TiSi₃TaC₅ (#156), substitutional B on the C site (BC) (site 2 of 5), 1 in every 20 substituted by r2SCAN+D3(BJ)+SOC -> DOS within ~0.4 eV of EF 0.192 states/eV per atom
Mg-Cu-Zn compound Mg₅CuZn₄ (#123), neutral Zn vacancy defect (VZn) (8-fold site), periodic cell with 40 atoms by hybrid DFT (HSE06) -> DOS within ~0.4 eV of EF 0.257 states/eV per atom
Nb3In (Pm-3n), Re substituting for In, 1 in 8 by r2SCAN+SOC -> DOS within ~0.4 eV of EF 1.101 states/eV per atom
Sr2PdSn3 (Fmmm), Li substituting for Pd, 1 in 4 by N12 -> DOS within ~0.4 eV of EF 0.452 states/eV per atom
Ta-Nb-W compound Ta₄NbW₁₁ (#115), neutral W vacancy defect (VW) (site 3 of 7), periodic cell with 32 atoms by DFT (r2SCAN) -> DOS within ~0.4 eV of EF 0.556 states/eV per atom
La₈Ge₅Sb (#82), neutral Sb-on-Ge antisite (SbGe) (site 2 of 2), periodic cell with 28 atoms by hybrid DFT (HSE06) -> DOS within ~0.4 eV of EF 0.558 states/eV per atom
scandium palladium germanide Sc₂Pd₂Ge (#15) by DFT (r2SCAN) -> DOS within ~0.4 eV of EF 0.499 states/eV per atom
Nb-Pt-In compound NbPt₆In (#123), substitutional Ta on the Nb site (TaNb), 1 in every 4 substituted by r2SCAN+SOC -> DOS within ~0.4 eV of EF 0.324 states/eV per atom
Gd2Ni8SiGe (Immm) by hybrid DFT (HSE06) -> DOS within ~0.4 eV of EF 0.397 states/eV per atom, spin polarization ratio near the Fermi energy 5.91 %, largest single-site spin moment (m_max) 7.149 Bohr magnetons, mixing energy relative to GdNi₄Si and GdNi₄Ge in the Cmmm structure -0.130 meV atom⁻¹
hexagonal VB₂ by DFT (r2SCAN) -> DOS within ~0.4 eV of EF 0.371 states/eV per atom
L12-ordered Au₃Cu by HISS -> DOS within ~0.4 eV of EF 0.226 states/eV per atom
Sc-Zn-Ga compound ScZn₂Ga (#123), substitutional Sn on the Ga site (SnGa), 1 in every 8 substituted by GAM -> DOS within ~0.4 eV of EF 0.534 states/eV per atom
Cu2Ge (P4/nmm) by r2SCAN+D3(BJ)-ATM -> DOS within ~0.4 eV of EF 0.316 states/eV per atom
Ir-Co-Ga compound Ir₆CoGa₅ (#71) by OFR2 -> DOS within ~0.4 eV of EF 0.296 states/eV per atom, spin polarization ratio near the Fermi energy -11.79 %, largest single-site spin moment (m_max) 1.847 Bohr magnetons
Cs₂NbClI₅ (#107) by WC -> DOS within ~0.4 eV of EF 0.796 states/eV per atom
Ta-Rh-Ni compound TaRhNi₄ (#216), neutral Rh-on-Ni antisite (RhNi), periodic cell with 24 atoms by AM05 -> DOS within ~0.4 eV of EF 1.148 states/eV per atom
barium zirconium ruthenium oxide Ba₂ZrRuO₆ (#139), substitutional N on the O site (NO), 1 in every 18 substituted by DFT (r2SCAN) -> DOS within ~0.4 eV of EF 0.211 states/eV per atom, spin polarization ratio near the Fermi energy -80.80 %, net spin magnetisation per cell 7 Bohr magnetons, largest single-site spin moment (m_max) 1.329 Bohr magnetons
Ti₃C₂Si MAX phase, substitutional Hf on the Ti site (HfTi) (3-fold site), 1 in every 24 substituted by hybrid DFT (HSE06) -> DOS within ~0.4 eV of EF 0.254 states/eV per atom
B2 PdCu (Pm-3m), Rh substituting for Pd, 1 in 16 by r2SCAN+D3(BJ)+SOC (remark: doubtful: the average over energy may be far from the value at the Fermi level itself, and can even change the other way) -> DOS within ~0.4 eV of EF 1.068 states/eV per atom
hafnium silicide Hf₂Si (#140), substitutional Pb on the Hf site (PbHf), 1 in every 16 substituted by OFR2 -> DOS within ~0.4 eV of EF 0.474 states/eV per atom
zirconium gallium antimonide Zr₁₀Ga₃Sb₃ (#189), neutral Ga vacancy defect (VGa), periodic cell with 32 atoms by DFT-LDA -> DOS within ~0.4 eV of EF 0.766 states/eV per atom
Sc₃ZrGe₂C₂ (#156), substitutional Ti on the Sc site (TiSc) (site 1 of 3), 1 in every 12 substituted by HSEsol -> DOS within ~0.4 eV of EF 0.201 states/eV per atom
Mo₂V₂S₇Se (#156), neutral Mo-on-vanadium antisite (Mo_V) (next to 6 S), periodic cell with 36 atoms by r2SCAN+D3(BJ) -> DOS within ~0.4 eV of EF 0.181 states/eV per atom, spin polarization ratio near the Fermi energy -42.59 %, net spin magnetisation per cell 4.442 Bohr magnetons, largest single-site spin moment (m_max) 0.960 Bohr magnetons
Hf-Zn compound Hf₄Zn (#69) by DFT (r2SCAN) -> DOS within ~0.4 eV of EF 0.937 states/eV per atom
lanthanum nickel phosphide La₂Ni₃P₄ (#115), neutral La vacancy defect (VLa), periodic cell with 36 atoms by GAM -> DOS within ~0.4 eV of EF 0.530 states/eV per atom
Zr2Nb3Fe (R-3m), Co substituting for Fe, 1 in 4 by mBEEF -> DOS within ~0.4 eV of EF 0.914 states/eV per atom
Y-Rh-Ag compound Y₅Rh₂Ag (#69), substitutional Mg on the Ag site (MgAg), 1 in every 4 substituted by vdW-DF3-opt1 -> DOS within ~0.4 eV of EF 0.958 states/eV per atom
strontium titanium tantalum oxide Sr₂TiTaO₆ (#225), substitutional La on the Sr site (LaSr), 1 in every 8 substituted by DFT-LDA -> DOS within ~0.4 eV of EF 0.240 states/eV per atom
yttrium nickel arsenide Y₅Ni₂As (#69), neutral Y interstitial (Yᵢ), periodic cell with 32 atoms by hybrid DFT (HSE06) -> DOS within ~0.4 eV of EF 0.623 states/eV per atom
scandium silver telluride Sc₆AgTe₂ (#189), neutral Ag-on-Te antisite (AgTe), periodic cell with 27 atoms by DFT (r2SCAN) -> DOS within ~0.4 eV of EF 1.126 states/eV per atom
hafnium zirconium nitride HfZr₆N₇ (#12) by hybrid DFT (HSE06) -> DOS within ~0.4 eV of EF 0.269 states/eV per atom
UFe4Al8 (C2/m) by PBEsol+SOC -> DOS within ~0.4 eV of EF 0.926 states/eV per atom, largest single-site spin moment (m_max) 1.306 Bohr magnetons, maximum magnitude of the site-projected orbital moment 1.238 Bohr magnetons; vs experiment: UFe4Al8 (I4/mmm): ordered moment = 1.08 μB (single crystal, for Fe, 4.2 K, single-crystal neutron diffraction)